DFT results

Crystal & Symmetry & System & Method & Remark & Magnetic moment per atom [μ_B/atom] & experimental value \\
\hline
monoclinic Co2PdPtMn8 & #12 & at the lattice parameters of Co2PdPtNi8 & HSE12s & - & 2.93 & - \\
trigonal Hf2SnV2S10 & #164 & - & rVV10 & - & 0.14 & - \\
Cr7Pb & I4/mmm & - & LDA & - & 0.00 & - \\
Ru3RhCo6 & P3m1 & +4.5% uniaxial strain along [1-100], other dimensions held & r²SCAN & - & 1.10 & - \\
magnetite (Fe3O4) & Fd-3m & +4.5% shear strain between [110] and [001] & MS-PBEl & - & 0.57 & unstrained Fe3O4 (Fd-3m): saturation moment per atom 0.6 μB (0 K) \\
monoclinic GdY3Al4O12 & #6 & - & r²SCAN & - & 0.35 & - \\
SrFe2HfO6 & P-6m2 & - & LDA & - & 0.98 & - \\
monoclinic TlCrIO6 & #5 & up-up-down spin configuration & MGGAC & - & 0.07 & - \\
cubic Mn3Si & #221 & at the lattice parameters of Mn3Ge & PBEsol & - & 1.24 & - \\
tetragonal SrFeAlSe4 & #125 & P = 2 GPa & HSE06 & - & 0.71 & - \\
tetragonal ScFe2Ga4 & #139 & - & r²SCAN & - & 0.65 & - \\
orthorhombic La2CuN3 & #71 & -1.2% biaxial strain parallel to (100) & HSE06 & - & 0.03 & - \\
C15 TaCo2 & #227 & - & LDA & - & 0.08 & - \\
orthorhombic MgMn2O4 & #63 & - & HSE06 & - & 1.14 & MgMn2O4 (phase not stated): saturation moment per atom 0.029 μB (4.2 K, approximate) \\
rhombohedral CaMoF6 & #166 & - & PBEsol & - & 0.25 & - \\
monoclinic LiNiO2 & #15 & - & r²SCAN & - & 0.25 & - \\
wurtzite MnS & - & +−+− spin arrangement & PBEsol & - & 0.00 & - \\
TiAl3-type VPt3 & - & - & LDA & - & 0.08 & saturation moment per atom 0.025 μB (4.2 K, high-field magnetization to 150 kOe) \\
trigonal Mn2Rh3Ge & #164 & P = 9 GPa & HSE06 & - & 1.57 & - \\
cubic YMnNi4 & #216 & - & r²SCAN & - & 0.93 & - \\
tetragonal CoNi2Hg & #123 & at the lattice parameters of CoNi2Zn & PBEsol & - & 0.61 & - \\
CuGa4MnSe8 & R3m & on the lattice of CuIn4MnSe8 & r2SCAN+rVV10 & - & 0.28 & - \\
tetragonal MnPt3Ni4 & #123 & +1% biaxial strain parallel to (001) & PBEsol & not the ground state & 0.80 & - \\
cubic TiCo5 & #216 & - & LAK & doubtful & 1.36 & - \\